DFT results

Na2AlNiO4 (space group P2/m), at 6 GPa by r2SCAN0 (remark: not the ground state) → largest local magnetic moment (spin contribution) 0.999 μ_B
wurtzite mercury sulfide (space group No. 186) by vdW-DF3-opt1 → Debye temperature derived from elastic moduli 151.4 K [experiment: HgS (phase not stated): Debye temperature 152 K (calorimetric, extrapolated to 0 K)]
S<sub>3</sub>Sn<sub>2</sub>Te<sub>3</sub>V (space group No. 156) by mBEEF → magnetic moment 0.15 μ_B/atom
CuO<sub>3</sub>V (space group No. 204), -0.8% isotropic strain within the (111) plane by PBEsol → power reflection coefficient at 589 nm 30.74 %, n at 589 nm 1.658, extinction coefficient at 589 nm 1.584, n at 193 nm 1.739, extinction coefficient at 193 nm 0.975
IrTi<sub>2</sub> (space group No. 227), +2.4% isotropic strain within the (111) plane by PET-OMAD-S (machine-learned potential) → strain energy E<sub>s</sub> 11.89 meV/atom, average in-plane stress (tensile positive) 4.867 GPa
CH<sub>3</sub>Cl<sub>3</sub>Sn (space group No. 62), sheared by +2.4% between the [001] and [010] axes by r2SCAN+D3(BJ) → calculated band gap 4.28 eV
BaIrSn (space group No. 129) by PBEsol → formation energy per atom -0.43 eV/atom
Cu<sub>4</sub>FeNi<sub>3</sub> (space group No. 139), P = 15 GPa by PBEsol+DMFT → calculated band gap 0.00 eV
C<sub>4</sub>H<sub>3</sub>BrN<sub>2</sub> (space group No. 14), P = 1 GPa by r2SCAN+D3(BJ) → unit-cell parameter a 6.020 Å, b 12.28 Å, c-axis lattice parameter 6.814 Å, density 2.330 g/cm^3, nearest-neighbor distance averaged over all atoms 1.244 Å, shortest H–neighbor distance in the first coordination shell 1.084 Å [experiment: C4H3BrN2 (P21/c): a = 6.137 Å (single crystal, 193 K, single-crystal X-ray diffraction, on the paper's own axes)]
As<sub>3</sub>Ge<sub>2</sub>Li (space group No. 44) by PET-OMat-S (machine-learned potential) → bulk modulus K 42 GPa
Ag<sub>2</sub>Al<sub>3</sub>CoMo<sub>2</sub> (space group No. 99) by PBEsol → wavenumber of the lowest-lying optical phonon at the Brillouin zone centre (negative if imaginary) 99.07 1/cm
GeTaV (space group No. 74) by r2SCAN+SOC → DOS within ~0.2 eV of E<sub>F</sub> 0.649 states/eV per atom
C<sub>6</sub>H<sub>8</sub>Br<sub>4</sub>Hg<sub>2</sub>N<sub>2</sub> (space group No. 2), same cell size and shape as C<sub>6</sub>H<sub>8</sub>Cl<sub>4</sub>Hg<sub>2</sub>N<sub>2</sub> by r2SCAN+D4 → electron effective mass m* 1.09 m_0
AgCu<sub>5</sub>Ni (space group No. 160), +2% isotropic strain within the (0001) plane by HSE06 → calculated band gap 0.00 eV
Sb2SSeTe (space group C2/m), -1% biaxial strain in the (100) plane by PBEsol+D3 → strain energy E<sub>s</sub> 1.507 meV/atom, average in-plane stress (tensile positive) -0.913 GPa
NbSbTi (space group No. 129) by HSE06 → DOS within ~0.2 eV of E<sub>F</sub> 0.347 states/eV per atom, Hill shear modulus 90.42 GPa, Young's modulus (Voigt–Reuss–Hill average) 226.8 GPa, structural energy difference relative to the I4mm form 20.32 meV/atom, Hill-averaged Poisson ratio 0.254, longitudinal wave velocity of the polycrystalline aggregate 5.881 km s⁻¹
Ni<sub>2</sub>Te (space group No. 194) by LDA → DOS within ~0.2 eV of E<sub>F</sub> 0.808 states/eV per atom
BiCu<sub>4</sub>In<sub>3</sub> (space group No. 25) by PET-MAD-S 1.6 (machine-learned potential) → atomic volume 19.2 Å3/atom
In2Se (space group Fmm2), at 1.5 GPa by LDA → atomic volume 24.7 Å3/atom
MoS<sub>7</sub>TeW<sub>3</sub> (space group No. 156) by vdW-DF2 → reciprocal of the direction-averaged inverse hole effective mass 1.237 m_0
CaInCuS3 (space group Cmcm) by r2SCAN → atomic volume 19.8 Å3/atom
MgN<sub>4</sub>WZn<sub>2</sub> (space group No. 121) by HSE06 → calculated band gap 3.55 eV
Be<sub>4</sub>FePb (space group No. 216) by PBEsol → DOS within ~0.2 eV of E<sub>F</sub> 0.189 states/eV per atom
InMg<sub>2</sub>MoO<sub>6</sub> (space group No. 146), +2% isotropic strain within the (0001) plane by MS1 → magnetic moment 0.10 μ_B/atom
Ti2S3 (space group R-3), -1.5% uniaxial strain along [11-20] by HSE06 → DOS within ~0.2 eV of E<sub>F</sub> 0.328 states/eV per atom, strain energy E<sub>s</sub> 1.863 meV/atom, σ<sub>uniaxial</sub> (tensile > 0) -2.346 GPa
CrHf<sub>8</sub> (space group No. 139) by MS1 → DOS within ~0.2 eV of E<sub>F</sub> 1.375 states/eV per atom
HfNiSi<sub>4</sub>Zr<sub>2</sub> (space group No. 6), -1.5% isotropic strain within the (010) plane by MS2 → calculated band gap 0.00 eV
Al3Ga3S6TeSe2 (space group Cm) by r2SCAN+rVV10 → reciprocal of the direction-averaged inverse hole effective mass 0.740 m_0
C<sub>18</sub>H<sub>16</sub>Se<sub>2</sub> (space group No. 14) by HSE06+D3(BJ) → calculated band gap 3.29 eV
Pb4BiSbBr2 (space group P-1) by PBEsol → atomic volume 32.7 Å3/atom
Mn<sub>2</sub>Np (space group No. 227) by PBEsol+SOC (remark: doubtful) → magnetic moment 0.16 μ_B/atom [experiment: Mn2Np (Laves phase, Fd-3m): saturation moment per atom 0.133 μB (polycrystal, 5 K, extrapolated to saturation)]
Ba4Ga3Pb (space group Pmm2) by MACE-MPA-0 (machine-learned potential) (remark: without LO-TO splitting) → top zone-centre optical mode 154 1/cm